Compound	Space group	System	experiment	Functional	Volume [Å³ per atom]
Ni4SiGe3	Pm	+2% uniaxial strain along [010]	-	PBE	13.5
MnP-type iron monophosphide	-	-2% (010) biaxial strain	unstrained FeP (Pnma): volume 11.80 Å³/atom (diffraction)	PET-OMat-S (machine-learned potential)	11.2